Simulation summary

At the HSE06 level, Nb2AlC MAX phase (P63/mmc) shows a lattice parameter a of 3.107 Å and a lattice parameter c of 13.821 Å. When it is measured, a = 3.1, c = 13.8 Å (MAX phase).

According to HSEsol, AuCd-type MoPt has a formation energy per atom of -0.4 eV atom⁻¹.

According to r2SCAN+rVV10, Ag7PbP3S12 (P21/c) has a lattice parameter a of 10.776 Å, a lattice constant b of 9.770 Å, a lattice parameter c of 21.185 Å and a unit-cell angle β of 118.89 deg.

According to r2SCAN0, NaBaP3O9 (P212121) has a volume per atom of 14 Å³ per atom. In the lab, NaBaP3O9 (P212121) shows a volume of 14.02 Å³/atom (diffraction).

According to r2SCAN0, CsTa3O6(SeO3)2 (P-3m1) has a volume per atom of 16 Å³ per atom. In the lab, it shows a volume of 15.47 Å³/atom (293 K, diffraction).

At the LDA level, EuBiW2O9 (Pnma) shows a Eu spin magnetic moment m_s of 5.90 Bohr magnetons.

At the HSE06, corrected for spin-orbit coupling level, ZrSnS3 (Pnma) shows a calculated minimum direct energy gap of 1.72 eV. In the lab, it shows a band gap of 1.16 eV (powder, optical measurement).

At the HSE06+D3 level, RbC8 (Fddd) shows a Debye temperature of 776 K. Measurements on it find a Debye temperature of 361.9 K (calorimetric, low-temperature calorimetry).